DFT results

sulvanite-type Cu$_{3}$NbS$_{4}$ [P$\bar{4}$3m] by HSE06 → volume 21.5 Å³ per atom [experiment: volume 20.80 Å³/atom (294 K, diffraction)]
tetragonal LiAgTe [P4/nmm] by r2SCAN+rVV10 → volume 21.7 Å³ per atom
monoclinic PtHf$_{2}$Se$_{4}$S$_{2}$ [C2/m] by r2SCAN+D4 → volume 24.0 Å³ per atom
Au2(SO4)3 [I41/a] by r2SCAN+rVV10 → volume 21.0 Å³ per atom